Within PBEsol, AgCrTiS4 [P2/m] is found to have a magnetic moment per atom of 0.41 Bohr magnetons per atom. Within LDA+SOC, Ni3Zn3Ge2 [Pmm2] (+2.25% shear strain between [001] and [010]) is found to have an electronic DOS in a window of about ±0.2 eV centered on the Fermi energy of 0.369 states/eV per atom, a strain energy of 0.996 meV per atom and a shear stress of 1.161 GPa. barium zinc oxysulfide (BaZnOS) [Cmcm, orthorhombic] (-3% uniaxial strain parallel to [100]) was studied in r²SCAN+D3(BJ)-ATM, where its strain energy equals 6.019 meV per atom and its uniaxial normal stress (compression negative) equals -3.339 GPa. In3PdNi2 [Cmmm, orthorhombic] (ε_biax = +3% in the (001) plane, all other strains zero) was studied in r2SCAN, where its mean nearest-neighbour (NN) spacing equals 2.701 Å, its d_min(Pd–first shell) equals 2.753 Å and its longest Pd bond length in the first coordination shell equals 2.787 Å. A 2D sheet of thallous sulfide (Tl2S) was studied in PBEsol, where its electron affinity χ equals 3.48 eV. CaCsI2Br [Pmmm, orthorhombic] (+1% (001) biaxial strain) was studied in HSE06@PBE, where its calculated bandgap energy equals 4.71 eV. Within PBEsol, WTi [Pm-3m, cubic] (ε_biax = +1% in the (001) plane, all other strains zero) is found to have a lowest zone-center optical phonon frequency (negative if imaginary) of 236.7 1/cm. Within PBEsol, Mg3ZnO4 [R-3m] is found to have an average volume per atom of 9.4 Å³ per atom. Within LDA, ilmenite-type magnesium metastannate [R-3, rhombohedral] (remark: without LO-TO splitting) is found to have a highest optical phonon frequency at Γ of 633 1/cm. As measured, Ga0.75Al0.25N (alloy, P63mc) has a band gap of 3.95 eV (film, 106 nm, 300 K, spectroscopic ellipsometry). ordered Ga0.75Al0.25N [Pm, monoclinic] (-0.75% (001) biaxial strain) was studied in HSE06@PBE, where its calculated direct band gap equals 3.789 eV. Within HSE06, pyrolusite (manganese dioxide) (-0.5% (001) biaxial strain) is found to have a magnetic moment per atom of 0.00 Bohr magnetons per atom. Fe4HfSc [F-43m, cubic] was studied in rev-vdW-DF2, where its electronic DOS in a window of about ±0.2 eV centered on the Fermi energy equals 0.823 states/eV per atom, its near-E_F spin polarization equals 17.07 % and its maximum local spin moment equals 1.655 μB. ThCr2Si2-type Co2PrSi2 [I4/mmm, tetragonal] (-1.6% (001) biaxial strain) was studied in PBE, where its a equals 3.886 Å, its mean nearest-neighbour (NN) spacing equals 2.431 Å, its d_min(Si–first shell) equals 2.279 Å and its longest Si bond length in the first coordination shell equals 2.279 Å. Within MACE-MPA-0 (machine-learned potential), CsCl-type ZrOs is found to have an enthalpy of formation of -0.52 eV atom⁻¹. Ni4EuBaP4 [C2/m, monoclinic] (+1.2% (100) biaxial strain) was studied in PBEsol, where its average volume per atom equals 16.6 Å³ per atom. Within PBEsol, Mn2MoSi [Fm-3m, cubic] is found to have an electronic DOS in a window of about ±0.2 eV centered on the Fermi energy of 0.479 states/eV per atom, a Fermi velocity averaged over the Fermi surface of 2.306 10⁵ m/s, a Voigt–Reuss–Hill shear modulus of 127.7 GPa, a modulus of elasticity (Hill average) of 333.3 GPa, a second-order elastic constant C11 of 454.0 GPa and a second-order elastic constant C12 of 200.4 GPa. Within PBEsol, a 2D sheet of BiSbSe3 (+2% in-plane biaxial strain) is found to have a mean nearest-neighbour (NN) spacing of 2.862 Å, a thickness t measured between outermost atomic centres of 6.772 Å, a d_min(Sb–first shell) of 2.807 Å and a longest Sb bond length in the first coordination shell of 2.992 Å. Within LDA, W2TaTi [P4/mmm, tetragonal] is found to have an enthalpy of formation of -0.04 eV atom⁻¹. Within PBE, NiCuSrAs2 [I-4m2, tetragonal] (remark: doubtful: it includes the strain energy of another functional's geometry) is found to have an enthalpy of formation of -0.56 eV atom⁻¹. PbVCSn [P3m1] (on the lattice of PbSiCSn) was studied in PBE, where its electronic DOS in a window of about ±0.2 eV centered on the Fermi energy equals 0.736 states/eV per atom, its Fermi velocity averaged over the Fermi surface equals 2.691 10⁵ m/s, its near-E_F spin polarization equals 35.03 % and its maximum local spin moment equals 1.180 μB. Within PET-MAD-S 1.6 (machine-learned potential), ordered Mg0.5Cd0.5Se [R3m, rhombohedral] is found to have an average volume per atom of 27.5 Å³ per atom. dititanium nitride (Ti2N) [R-3m, rhombohedral] was studied in PET-MAD-S 1.6 (machine-learned potential), where its second-order elastic constant C44 equals 31.20 GPa, its VRH Poisson's ratio equals 0.327, its v_L (polycrystal) equals 7.218 km s⁻¹, its aggregate shear-wave velocity V_S equals 3.662 km s⁻¹ and its Debye temperature (elastic) equals 527.2 K. Rb2PtCl4 [P4/mmm] was studied in PBEsol, where its static dielectric constant equals 5.1. Within PBEsol, NiPdPtRu [Pmmm, orthorhombic] (at the lattice parameters of FePtPdNi) is found to have a mean nearest-neighbour (NN) spacing of 2.619 Å and a mean distance d_avg of the 12 nearest atoms from the Ru site of 2.644 Å.